Q: What does rev-vdW-DF2 give for B2/Rh(211)?
A: The smallest bond length between B of the adsorbate and Rh of the surface is 2.02 angstrom and the d(B–B) in the adsorbate is 1.84 angstrom.

Q: What does DD-PBE0 give for F on O's site in amorphous In-Ga-Zn oxide (In:Ga:Zn = 2:1:3) (at an O site originally bonded to Ga at 1.87 Å, Zn at 1.97 Å, Zn at 2.02 Å, Zn at 2.20 Å, Fermi level at the conduction band minimum, against ½F2 and ½O2) (remark: a learned potential made the glass; not checked against measurements; one site in one model)?
A: The E_f (q = +1) is -0.96 eV.

Task: estimate the r2SCAN ΔSCF on r2SCAN+rVV10 geometries result for an N atom (in C6H18N3Sn; bonded to 2 C and Sn; one of 2 alike) of reacted Sn(NMe2)4 (split into C6H18N3Sn (on Ru) and C2H7N (with H from the slab, with no bond to the surface)) on Ru(0001), with a full layer of H in fcc hollows (coverage 0.99 per nm²) (remark: not checked against measurements; other products may be lower; a charge-transfer final state, so the main line may lie higher).
Answer: N 1s binding energy shift with respect to N bound to 2 C and one Sn in gas-phase TDMASn after adding the work function of the adsorbate-free surface -1.02 eV and final-state (screening) part of the N 1s shift (relative to N bonded to 2 C and Sn in gaseous Sn(NMe2)4, after adding the adsorbate-free surface's work function) -1.66 eV

Q: What does HSE06 (relaxed in HSE06) give for N_O in amorphous In-Ga-Zn-O (In:Ga:Zn = 3:2:1) (on a fourfold-coordinated O site with Ga (1.88, 1.89 Å) and In (2.25, 2.29 Å) neighbors in the defect-free host) (remark: a learned potential made the glass; not checked against measurements, and a related check on crystals missed; one site in one model)?
A: The reaction energy Er for occupying the vacant O site from ½N2 (charge state going from 0 to -1, electron chemical potential at the CBM, negative if downhill) is 0.07 eV and the reaction energy Er for occupying the vacant O site from ½N2 (charge state going from +2 to -1, electron chemical potential at the CBM, negative if downhill) is -0.40 eV.

Q: What does CCSD(T)//PBE0-D3(BJ) give for the gas-phase reaction CH3CH2CH2N(CH3)CH3 → HN(CH3)2 + CH3CHCH2 (remark: the same calculation in ωB97M-V missed its lab check on main-group barriers)?
A: The one-step enthalpy of activation, 298 K is 281.1 kJ mol⁻¹.

Q: What does harmonic transition-state theory on rev-vdW-DF2 give for surface decomposition of (CH3)3CNH* to (CH3)3CN* + H* on the Si termination of Mo3Si(110) (remark: this method missed its lab check on barriers)?
A: The base-10 logarithm of the forward reaction rate constant in s⁻¹ at 200 °C is 2.4, the base-10 logarithm of the forward reaction rate constant in s⁻¹ at 300 °C is 4.3, the base-10 logarithm of the forward reaction rate constant in s⁻¹ at 400 °C is 5.6 and the log₁₀(k_−1/s⁻¹), reverse step, per site with θ = 1 for each reacting adsorbate, T = 300 °C is 5.0.

Task: estimate the transition-state theory on rev-vdW-DF2//r2SCAN+rVV10 result for the reaction O-H* + Ta(NMe2)5 → O-Ta(NMe2)4* + HNMe2 (Ta(NMe2)5 = pentakis(dimethylamido)tantalum) at a full inhibitor layer of bis(dimethylamino)dimethylsilane (bound by SiMe2(NMe2)2 + H* → SiC4H12N* + C2H7N; 2.1 per nm²), less one molecule per cell, on OH-terminated amorphous SiO2 (4.1 OH nm⁻²) (1.45 nm² periodic slab, gas held at 10 Pa) (remark: not checked against measurements; one patch of a glass that a learned potential made; the reference layer relaxed to a lower form; the slab has a lower form; with estimated vibrations).
Answer: Arrhenius activation energy referenced to the adsorbed state at 250 °C 0.47 eV, lg(k/s⁻¹) for the reaction starting from the adsorbed state, 250 °C 9.8, decadic logarithm of the reverse reaction rate constant, k in s⁻¹, at 250 °C 13.0 and log10 of the reaction probability at 250 °C -3.3

Q: What does PBEsol on rescaled r2SCAN geometries give for a freestanding [110]-oriented nanowire, 0.46 nm in diameter, of Pt-Al compound PtAl (space group P213) (wire stoichiometry Al4Pt4, 8 atoms in the 1D unit cell) (remark: partly reconstructed from the ideal cut)?
A: The calculated band gap is 0.28 eV.
In the lab, undoped PtAl (P213) shows a band gap of 0 eV (a metal, no gap).

Task: estimate the rev-vdW-DF2 result for the elementary step SiBrCl* → SiBr* + Cl* on the Si-terminated (210) surface of TiSi (cell with b < c < a).
Answer: TS Cl···Si distance (bond cleavage) 2.92 angstrom, imaginary frequency of the transition state (magnitude, rigid slab) 86 1/cm, Bader charge on the adsorbate in the transition state (net) -0.82 e and zero-point energy correction to the forward activation energy -0.02 eV

Q: What does harmonic transition-state theory on optB88-vdW//rev-vdW-DF2 give for SiClCH2CHCH2* → CH2CHCH2* + SiCl* on Ni-terminated δ-Ni2Si(100) (b < a < c) (remark: the same calculation in rev-vdW-DF2 missed its lab check on barriers; the surface itself rearranges)?
A: The base-10 logarithm of the forward reaction rate constant in s⁻¹ at 200 °C is 5.9, the base-10 logarithm of the forward reaction rate constant in s⁻¹ at 300 °C is 7.2, the base-10 logarithm of the forward reaction rate constant in s⁻¹ at 400 °C is 8.1 and the log₁₀(k_−1/s⁻¹), reverse step, per site with θ = 1 for each reacting adsorbate, T = 300 °C is 6.9.

Q: What does LAK + defect scattering theory give for a Mg_i center in cobalt silicide (CoSi2) (space group Fm-3m) (remark: not checked against measurements; may not be converged with the cell's size)?
A: The residual resistivity per atomic percent in the dilute limit is 2.17 μΩ cm per at.%.

Task: estimate the r2SCAN on r2SCAN+rVV10 geometries result for the reaction Ga-O + H2O → Ga-OH + H-O of one molecule with one Ga-O bond in a-Ga2O3 (mean value for 3 representative bonds) (remark: barely checked against measurements; a learned potential made the glass; probably about 0.2 eV too low, to judge by coupled cluster on molecules; the search is unsure in glasses with a metal; many such bonds gave no path; at some sites the attacked bond doesn't fully break).
Answer: energy of the activated complex relative to the free gas and the bare glass 1.57 eV

Task: estimate the HSE06 ΔSCF on r2SCAN geometries result for a Hg_Sn center in tetragonal rutile SnO2 (charge -2, atom: O with 2 Sn at 1.97 to 1.98 Å and 1 Hg at 2.29 Å, 2.3 Å from the defect) (remark: such values missed their lab check).
Answer: O 1s binding energy shift with respect to the pristine bulk -1.66 eV

Q: What does CCSD(T) with measured sublimation enthalpies give for the reaction MoOCl4(g) + 2 CH3CH2OH(g) → Mo(s) + 2 CH3CHO(g) + 1/2 O2(g) + 4 HCl(g)?
A: The ΔrH(298 K) is 3.13 eV.

Task: estimate the PBE0-D3(BJ) result for the gas-phase reaction V(OEt)4 + NH3 → V(NH2)(OEt)3 + EtOH (remark: not checked against measurements).
Answer: reaction enthalpy at 298 K 46.7 kJ mol⁻¹ and entropy of reaction at 298 K and 1 bar 23 J/(mol K)

Q: What does LAK on r2SCAN geometries give for an O atom (bonded to 2 In, 1 Ga and 1 Zn; 3.10 Å from the defect) at an O vacancy holding one H (charge -1; as H on metal; the missing O was bonded to 1 In, 1 Ga and 2 Zn; nearest metals Zn at 1.7 Å, Ga at 2.0 Å, Zn at 2.3 Å, In at 2.5 Å and Zn at 3.2 Å) in underdense amorphous InGaZnO4 of density 4.75 g/cm³ (remark: such values missed their lab check; a learned potential made the glass; it may ionize in a larger cell; metals trap two of the electrons, and in HSE06 such forms are almost never as stable as charge +1)?
A: The ¹⁷O C_Q is -2.45 MHz.

Task: estimate the DFT-PBEsol result for Pbca HfO2 with 3.12% Si cation-site substitution and 3.12% uncompensated O-site vacancies (unstressed, disorder represented by a single Hf31SiO62 quasirandom cell) (remark: not checked against measurements).
Answer: shortest pseudocubic lattice parameter 4.975 angstrom, intermediate axis length of the pseudocubic unit cell 5.052 angstrom and max(apc, bpc, cpc) 5.218 angstrom

Task: estimate the transition-state theory on ωB97M-V//r2SCAN+rVV10 result for MoO2Cl2 adsorbed on a full inhibitor layer of trimethoxy(propyl)silane (bound by Si(nPr)(OMe)3 + H* → SiC5H13O2* + CH4O; 2.5 per nm²), less one molecule per cell, on OH-terminated amorphous HfO2 (6.7 OH nm⁻²) (in-plane cell area 1.19 nm²) (remark: not checked against measurements; one patch of a glass that a learned potential made; with estimated vibrations).
Answer: Arrhenius activation energy for molecular desorption (400 °C) 1.52 eV, log10 of the rate constant for non-dissociative desorption in s⁻¹ at 250 °C 2.5, log10 of the rate constant for non-dissociative desorption in s⁻¹ at 400 °C 5.8 and log10 of the rate constant for non-dissociative desorption in s⁻¹ at 550 °C 7.9

Q: What does r2SCAN+rVV10 give for r-TiO2 (rutile phase) ((110) film clamped to the lattice of IrO2, space group Cmm2) (remark: not checked against measurements)?
A: The calculated band gap Eg is 2.51 eV.

Q: What does RPBE on rescaled r2SCAN geometries give for a freestanding 1.15 nm (100) film of zirconium nitride (ZrN) (space group Fm-3m) (5-layer slab at 300 K, current in the [001] direction) (remark: not checked against measurements)?
A: The width-normalised Sharvin conductance GSh/W is 14.0 G₀/nm, the ballistic conductance per unit cross-sectional area is 0.943 ×10¹⁵ S/m², the (G_bal/A)/(G_bal/A)_bulk is 0.915 and the conductivity ratio σ/σ_bulk assuming equal, constant relaxation times is 0.801.

Q: What does TASK on r2SCAN geometries give for B-doped Ge (Fd-3m, 3.4×10²⁰ cm⁻³, 0.781 at.% substitutional B) (neutral dopants in a periodic supercell, undoped r2SCAN lattice parameters, without SOC, CBM taken at L) (remark: the same calculation in HSE06 missed its lab check; the band edge that is followed isn't the host's outermost in this method)?
A: The calculated energy gap change due to doping, between the band edges of host character is -0.021 eV.

Task: estimate the DFT-PBEsol result for C at the Mo(110)/bcc Ta(110) coincidence interface (areal solute density 1/0.63 nm⁻², commensurate 9:8 surface cells, θ = 19.5°, ε(Ta) = 1.1%, 1.1%) (remark: not checked against measurements; an idealized interface, with no sites tried inside the Ta; an atom of the conductor has entered the other material).
Answer: segregation energy from interstitial solution in bulk molybdenum to the energetically most favourable site (negative if bound) -1.13 eV

Task: estimate the r2SCAN+rVV10//rev-vdW-DF2 result for the reaction Ti(CH3CH(CH3)O)(CH3C(CH3)O)* → Ti(CH3CH(CH3)O)* + CH3C(CH3)O* on Si/Ti-terminated C54-TiSi2(131) (axes a < b < c) (remark: the same calculation in rev-vdW-DF2 missed its lab check; the saddle has no imaginary mode on a rigid slab; the barrier may be too low, as DFT didn't follow the whole path).
Answer: transition-state energy relative to the adsorbed reactant 2.02 eV

Task: estimate the ωB97X-D3(BJ) (ωB97X-V for some structures) result for the gas-phase ligand exchange Co(CH2CHCH2)(CO)3 + AlCl3 → CoCl(CO)3 + Al(CH2CHCH2)Cl2.
Answer: S(TS) − ΣS(isolated starting reactants) at 298 K and 1 bar for step 1 of 2 on the singlet path -178.5 J/(mol K) and ZPE(TS) − ΣZPE(separated reactants) for step 1 of 2 on the singlet path -0.2 kJ mol⁻¹